Computed values

CeOs5B3 (Pm) | r2SCAN | ΔE_f: -0.14 eV per atom
Na3MgSbO5 (C2/m) | r2SCAN | volume per atom: 11.3 Å³/atom
SrICl (P-62m) | r2SCAN+rVV10 | ΔE_f: -2.44 eV per atom
ThNTe2 (Cmcm) | optB86b-vdW | volume per atom: 26.1 Å³/atom
KNa2Bi (Fm-3m) | the RPA on formation and cohesion (on PBEsol's orbitals) | E_f (RPA): -0.49 eV per atom | cohesive energy E_coh from ACFDT-RPA: 1.83 eV per atom
PbMgTi2O6 (R-3) | r2SCAN | ΔE_f: -2.87 eV per atom
NaAlS2 (I-42d) | HSE06 | theoretical energy gap: 4.77 eV
KDy2NiO5 (Pnma) | r2SCAN+U (remark: 4f moments left out; the magnetic order is undecided) | maximum on-site magnetic moment: 0.93 μB | saturation magnetization: 0.10 T | E(lowest non-FM order) − E(FM): 0.0 meV per magnetic atom
ordered K0.5Li0.5ZnP (P-3m1) | PBE | total magnetic moment per atom: 0.00 μB/atom
AgAuSe (Fddd) | r2SCAN+rVV10 | volume per atom: 22.5 Å³/atom
TaSn2 (Fddd) | r2SCAN | volume per atom: 22.4 Å³/atom; vs lab value: volume 22.04 Å³/atom (diffraction)
Li2FeCrO4 (C2/m) | r2SCAN+U | maximum on-site magnetic moment: 3.98 μB | saturation magnetization: 0.33 T | E(lowest non-FM order) − E(FM): -45 meV per magnetic atom
Y4MnFe3O12 (P-1) | r2SCAN | total magnetic moment per atom: 0.05 μB/atom
GdLuS3 (Pnma) | r2SCAN (remark: the magnetic order is undecided) | maximum on-site magnetic moment: 6.98 μB | saturation magnetization: 0.00 T | E(lowest non-FM order) − E(FM): 0.0 meV per magnetic atom
Co3F8 (P2) | r2SCAN+U | volume per atom: 12.2 Å³/atom
Tl2PdBr6 (Fm-3m) | HSE06 | theoretical direct gap E_g^dir: 1.16 eV
K3YCl6 (Fm-3m) | r2SCAN+rVV10 | ΔE_f: -2.40 eV per atom
Li2MgS2 (P42/nmc) | HSE06 | total magnetic moment per atom: 0.00 μB/atom
ScHfCo2 (Fm-3m) | r2SCAN | volumetric mass density: 9.08 g cm⁻³ | energy relative to competing phases: 7 meV atom⁻¹ | cohesive energy of the solid: 5.34 eV per atom | Fermi-level density of states: 0.36 per eV per atom
Ca2Pt3Sn (P6/mmm) | r2SCAN | ΔE_f: -0.76 eV per atom
LuFe4P2 (P42/mnm) | r2SCAN | total magnetic moment per atom: 1.45 μB/atom
Ir2SiS3 (P2_1) | HSE06 | theoretical energy gap: 0.19 eV
Mg2RhSe4 (Imma) | r2SCAN | volume per atom: 22.4 Å³/atom
RaBaHf2O6 (Fm-3m) | DD-r2SCANH with spin-orbit coupling | DD-r²SCANH direct–fundamental gap difference E_g,dir − E_g: 0.00 eV